ZnNi3N (Pm-3m) by PBEsol → calculated density 8.305 g/cc, mean nearest-neighbour (NN) spacing 2.009 Å, lattice constant a 3.710 Å, average distance from the Zn site to its 12 nearest neighbors 2.624 Å [experimental value: a = 3.756 Å (powder)]
V2ZrB6 (R-3m) by PBEsol → calculated density 5.566 g/cc, mean nearest-neighbour (NN) spacing 1.945 Å, lattice constant a 5.269 Å, c lattice constant 9.604 Å, average nearest-neighbor distance around Zr (CN = 12) 2.385 Å, average nearest-neighbor distance around V (CN = 12) 2.372 Å
rock salt magnesium sulfide by PBEsol → calculated density 2.693 g/cc, mean nearest-neighbour (NN) spacing 2.590 Å, lattice constant a 5.180 Å, average distance from the S site to its 6 nearest neighbors 2.590 Å [experimental value: density = 2.68 g/cm³ (cubic, 298 K), a = 5.203 Å (rock salt, 300 K, X-ray diffraction)]
delta-Al3Pd2 (P-3m1) by PBEsol → calculated density 6.185 g/cc, mean nearest-neighbour (NN) spacing 2.532 Å, lattice constant a 4.200 Å, c lattice constant 5.163 Å, average first-shell bond length around the Al site 2.743 Å [experimental value: density = 6.132 g/cm³ (X-ray), a = 4.227, c = 5.167 Å]
zinc aluminum selenide (I-4) by PBEsol → calculated density 4.380 g/cc, mean nearest-neighbour (NN) spacing 2.414 Å, lattice constant a 5.519 Å, c lattice constant 10.83 Å, average distance from the Zn site to its 4 nearest neighbors 2.457 Å [experimental value: density = 4.37 g/cm³ (direct experimental density, not x-ray), a = 5.5 Å (chalcopyrite type)]
SnPdAuGa (P3m1) by PBEsol → calculated density 10.63 g/cc, mean nearest-neighbour (NN) spacing 2.650 Å, lattice constant a 3.947 Å, c lattice constant 5.693 Å, average distance from the Ga site to its 6 nearest neighbors 2.655 Å
AuInBi (P4/nmm) by r2SCAN → calculated density 10.89 g/cc, mean nearest-neighbour (NN) spacing 2.920 Å, lattice constant a 4.817 Å, c lattice constant 6.847 Å, average distance from the Bi site to its 4 nearest neighbors 3.079 Å
CuAgO (Cmme) by PBEsol → calculated density 7.088 g/cc, mean nearest-neighbour (NN) spacing 1.907 Å, average nearest-neighbor distance around Cu (CN = 2) 1.810 Å, average nearest-neighbor distance around Ag (CN = 2) 2.102 Å